Calculated properties

formula, space group, system, theory, remark, result, measured
BiCsNa2Se4, "I-42m, #121", -, DFT (PBEsol), -, V/N 33.7 Å^3/atom, -
GdPbSc, "I4/mmm, #139", -, PET-OMat-S (machine-learned potential), -, V/N 28.3 Å^3/atom, -
CoPd2AuIn2, P-4m2, -, MACE-MPA-0 (machine-learned potential), -, V/N 17.9 Å^3/atom, -
CuNb13O33, C2/m, -, r2SCAN meta-GGA, -, theoretical electronic band gap 1.04 eV, -
As2Mo2P, "Amm2, #38", -, DFT (PBEsol), -, theoretical electronic band gap 0.00 eV, -
AlNi2V, "P4/mmm, #123", ε_biax = +2% in the (001) plane, vdW-DF-cx, without LO-TO splitting, ω_max(Γ) 326 cm^-1, -
In2O6Sr3, "I4/mmm, #139", -, DFT (PBEsol), -, V/N 15.6 Å^3/atom, -
Fe3Ga3Mn2, "Pmmm, #47", -, MACE-MPA-0 (machine-learned potential), -, bulk elastic modulus 122 GPa, -
AlCa5Pb4, "P4/mmm, #123", -, r2SCAN meta-GGA, -, V/N 28.9 Å^3/atom, -
Fe3Mo5, "Cmmm, #65", -, DFT-LDA, -, average DOS within approximately ±0.2 eV of the Fermi level 1.011 states/eV per atom; DOS spin polarization near EF 33.26 %; largest atomic spin magnetic moment 1.698 Bohr magnetons, -
D019 Co3Mo, -, uniaxial strain ∥ [1-100]: -1%, HISS, -, average DOS within approximately ±0.2 eV of the Fermi level 0.395 states/eV per atom; DOS spin polarization near EF 17.85 %; largest atomic spin magnetic moment 1.973 Bohr magnetons, -
C2H12N12O4, "C2/c, #15", P = 1 GPa, rVV10, -, electron effective mass m* 8.68 m₀, -
Heusler Co2FeGa, -, P = 3 GPa, DFT-LDA, -, average DOS within approximately ±0.2 eV of the Fermi level 0.504 states/eV per atom; mean magnitude of the group velocity on the Fermi surface 3.806 10⁵ m/s; DOS spin polarization near EF -11.95 %; largest atomic spin magnetic moment 2.578 Bohr magnetons, -
Hf2N4TiZr, "C2/m, #12", +2% axial strain along [100] at fixed cross-section, MACE-MPA-0 (machine-learned potential), -, elastic strain energy 5.722 meV/atom; longitudinal stress in uniaxial tension (+) or compression (−) 7.937 GPa, -
Ag3F8Te, "C222, #21", -, DFT (PBEsol), -, V/N 18.1 Å^3/atom, -
AgCo5Al6, Cmmm, -, WC, -, theoretical electronic band gap 0.00 eV, -
Ni5Si2Y2, "P4/mmm, #123", -, r2SCAN meta-GGA, -, volumetric mass density 6.697 g/cc; average distance from each atom to its closest neighbor 2.433 Å; cell parameter a 3.989 Å; lattice constant c 8.218 Å; average first-shell bond length around the Ni site 2.544 Å, -
GaNi2Ti, "P4/mmm, #123", -, DFT (PBEsol), -, "elastic tensor component C13 141.1 GPa; elastic tensor component C33 240.0 GPa; elastic tensor component C44 69.13 GPa; νH 0.356; speed of sound (longitudinal, polycrystalline) 5.604 km s⁻¹; transverse wave speed cT in a polycrystalline solid 2.648 km s⁻¹", -
Hg2SSe2Zn, "P3m1, #156", P = 1.5 GPa, MS-B86bl, -, theoretical electronic band gap 0.00 eV, -
2H-BaNiO3, "P63/mmc, #194", ε_biax = -1% in the (11-20) plane, TPSSh, -, theoretical lowest direct bandgap 2.575 eV, -
Ag3BiCa3P2, "P-6, #174", -, MS2, -, ΔHf -0.65 eV per atom, -
MnFe2Si, Fm-3m, -, DFT (PBEsol), -, V/N 10.6 Å^3/atom, volume 10.92 Å³/atom (diffraction)
Fe2GaLa, "P63/mmc, #194", -, DFT (PBEsol), doubtful: two programs disagree under PBEsol, magnetic moment 0.49 μ_B/atom, -
AlCo3Mo2, "Cmmm, #65", -, EAM (force field), doubtful: it relaxed to a cell whose proportions differ from the given one's by over 8%, V/N 13.7 Å^3/atom, -
KHgCl3, Pm-3m, -, HSE06 hybrid DFT, -, ΔHf -1.21 eV per atom, "KHgCl3 (phase not stated): formation enthalpy -671.1 kJ/mol, or -1.391 eV/atom"
AuCa4Cu3, "Pmm2, #25", -, DFT (PBEsol), -, V/N 23.3 Å^3/atom, -
SnCd2HgS4, I-42m, -, HSE06 hybrid DFT, -, theoretical lowest direct bandgap 2.256 eV; median optical transition energy E_med 5.720 eV, -
AlAuS2, "P42/m, #84", -, DFT (PBEsol), doubtful: it relaxed to a cell whose proportions differ from the given one's by over 8%, bulk elastic modulus 13 GPa, -
Nb7Ni, "R-3m, #166", keeping the Nb7Pt lattice, HSE06 hybrid DFT, -, average DOS within approximately ±0.4 eV of the Fermi level 0.794 states/eV per atom, -
C5H12O4, "I-4, #82", P = 2 GPa, HSE06+D3, -, volume change -6.847 %, -
GeSi3Sn4, "Amm2, #38", -, HSE06 hybrid DFT, -, theoretical electronic band gap 0.55 eV, -
CdO8Zn7, "P3m1, #156", ε_biax = -1% in the (11-20) plane, DFT (PBEsol), -, elastic strain energy 1.398 meV/atom; mean in-plane stress (negative in compression) -1.690 GPa, -